Task: estimate the PET-MAD-S 1.6 (machine-learned potential) result for ordered In0.25Ga0.75P0.25Sb0.75 (space group Amm2, no. 38) ((100) in-plane biaxial strain of -3%).
Answer: volume 27 Å3/atom

Q: What does vdW-DF-cx give for Ta3Hg (space group Pm-3n, no. 223) (remark: doubtful)?
A: The density of states N(E) averaged over approximately EF ± 0.2 eV is 1.572 states/eV per atom.

Task: estimate the mBEEF result for cadmium hexafluorozirconate (space group R-3, no. 148).
Answer: volume 18 Å3/atom

Q: What does r²SCAN give for double perovskite LiLa2NbO6 (uniaxial strain ε = +1% along [001])?
A: The E_strain is 0.543 meV/atom and the uniaxial stress (+ tensile, − compressive) is 1.405 GPa.

Task: estimate the r²SCAN result for ordered CdBe2Se1.5Te1.5 (space group P3m1, no. 156).
Answer: C33 131.3 GPa, C44 24.13 GPa, νH 0.287, polycrystalline longitudinal sound velocity 4.286 km/s, transverse sound velocity vt of the polycrystalline aggregate 2.342 km/s and elastic-constant Debye temperature TD 270.8 K

Task: estimate the OFR2 result for Pt4NiCu5 (space group P4/mmm).
Answer: magnetic moment 0.0 μ_B/atom

Task: estimate the PBEsol result for La2Ir3GaSi4 (space group P-4m2, no. 115) (at a pressure of 3 GPa).
Answer: density of states N(E) averaged over approximately EF ± 0.2 eV 0.638 states/eV per atom

Q: What does SevenNet-l3i5+D3(BJ) (machine-learned potential) give for C20H14N2O8 (space group P-1, no. 2) (at a pressure of 2 GPa) (remark: doubtful: it relaxed to a cell whose proportions differ from the given one's by over 8%)?
A: The volume is 8 Å3/atom.
When C20H14N2O8 (P-1) at ambient pressure is measured, the volume is 9.84 Å³/atom (296 K, diffraction).